When ordered Ga0.125Al0.875As (space group C2/m) (-0.75% uniaxial strain along [100]) is calculated with PET-OMAD-S (machine-learned potential), the volume per atom is 18.1 A^3/atom.
When 3R-NbS2 (space group R3m) is calculated with PBE+D3(BJ), the volume per atom is 18.6 A^3/atom.
We ran PBE on AgLa (space group Pm-3m) and found that its volume per atom is 28.1 A^3/atom. Experimentally, it has a volume of 26.58 Å³/atom (diffraction).
We ran PBE on As3LaSb2 (space group P-6m2) (-0.75% biaxial strain in the (10-10) plane) and found that its volume per atom is 26.7 A^3/atom.
We ran LDA on RuIr2NbO8 (space group Imm2) and found that its volume per atom is 10.6 A^3/atom.
We ran PBEsol on PtRu (space group P4/mmm) and found that its volume per atom is 14.1 A^3/atom.
We ran LDA on CoPdSi (space group P-62m) (spins ferromagnetic) (remark: doubtful) and found that its volume per atom is 11.9 A^3/atom.
We ran PBEsol on AsNb (space group I41md) and found that its volume per atom is 17.4 A^3/atom. Measurements on it find a volume of 17.39 Å³/atom (diffraction).
We ran PBE+D4 on AuLi2P (space group P63/mmc) and found that its volume per atom is 14.9 A^3/atom.
When ordered Cd0.75Zn0.25Se0.5Te0.5 (space group Cm) (-3% uniaxial strain along [001]) is calculated with r²SCAN, the volume per atom is 29.9 A^3/atom.
When NiSi4Ti3 (space group Pmm2) (at 4 GPa) is calculated with PBE, the volume per atom is 13.9 A^3/atom.
When CN5Ti6 (space group P2/m) (+3% uniaxial strain along [010]) is calculated with PBEsol, the volume per atom is 9.6 A^3/atom.
We ran LDA on CuMgS2 (space group P-4m2) and found that its volume per atom is 19.4 A^3/atom.
When Ba2CaNb3O9 (space group Cmmm) (-2% uniaxial strain along [100]) is calculated with PBEsol, the volume per atom is 13.1 A^3/atom.
When SnP (space group I4mm) is calculated with LDA, the volume per atom is 21.2 A^3/atom.
We ran PBE+D3(BJ) on ordered Zr0.5Ti0.5Se2 (space group P2/m) (-0.75% biaxial strain in the (100) plane) and found that its volume per atom is 22.1 A^3/atom. When unstrained Zr0.5Ti0.5Se2 (P2/m) is measured, the volume is 23.13 Å³/atom (diffraction).